Computed values

barium silver zirconium telluride BaAg2ZrTe4 (Cmm2), -0.5% uniaxial strain parallel to [010] / B3LYP / theoretical band gap: 2.37 eV
T′-CuNd2O4, +1.8% [100]/[001] shear strain / PBE / mean distance to the nearest neighbour: 2.173 Å / shortest distance from O to its first shell of neighbours: 1.976 Å / longest distance from O to its first shell of neighbours: 2.337 Å
Ni-Cu-Sn compound Ni3Cu3Sn2 (Amm2), +3.6% (001) biaxial strain, out-of-plane dimension fixed / MACE-MPA-0 (machine-learned potential) / energy relative to the unstrained cell: 28.04 meV/atom / mean in-plane stress, positive in tension: 8.237 GPa
GePb2O6 (C2) / PBEsol (remark: doubtful: it includes the strain energy of another functional's geometry) / formation energy: -1.08 eV per atom
tetragonal PbTiO3 (P4mm), -1.6% uniaxial strain along [110] / PBEsol (remark: doubtful) / mean electron effective mass: 0.86 electron masses
cubic BaTiO3 (Pm-3m) / r2SCAN / volume: 12.8 Å³ per atom [lab value: volume = 12.87 Å³/atom (diffraction)]
lead zirconium titanium oxide Pb3ZrTi2O9 (Cm) / r2SCAN (remark: doubtful) / mean electron effective mass: 0.97 electron masses
cadmium chloride CdCl2, two-dimensional structure, biaxially strained in plane by +1.6% / LDA (remark: without LO-TO splitting) / highest zone-center phonon frequency: 233 cm⁻¹
ordered Hf0.5Zr0.5O2 (Pc), under 3 GPa / PBE (remark: doubtful) / hole mass (harmonic mean over directions): 2.602 m_e
Sc2GaAl3N6 (P-1) / PBEsol (remark: doubtful: it includes the strain energy of another functional's geometry) / formation energy: -1.33 eV per atom
ordered ZnSe0.5Te0.5 (P-6m2) / MACE-MPA-0 (machine-learned potential) / formation energy: -0.28 eV per atom
Sn2GeSi (R3m), +2.4% biaxial strain in the (0001) plane / PBE / lattice constant a: 4.449 Å / lattice constant c: 21.04 Å / density: 4.669 g/cm³ / mean distance to the nearest neighbour: 2.666 Å / shortest distance from Sn to its first shell of neighbours: 2.638 Å / longest distance from Sn to its first shell of neighbours: 2.712 Å
InScSi2O7 (C2/m) / r²SCAN+rVV10 / mean electron effective mass: 0.49 electron masses
ordered Ta0.75Nb0.25C (Cmmm), +3% (001) biaxial strain / MACE-MPA-0 (machine-learned potential) / energy relative to the unstrained cell: 40.31 meV/atom / mean in-plane stress, positive in tension: 18.23 GPa
PdNiSi2 (Pmn21), -1.2% biaxial strain in the (010) plane / PBEsol / density of states within about 0.2 eV of the Fermi level: 0.294 states/eV per atom / energy relative to the unstrained cell: 3.505 meV/atom / mean in-plane stress, positive in tension: -3.300 GPa
Ga5In2As2Sb5 (Cm), -1% (100) biaxial strain / PET-OMat-S (machine-learned potential) / energy relative to the unstrained cell: 1.724 meV/atom / mean in-plane stress, positive in tension: -0.928 GPa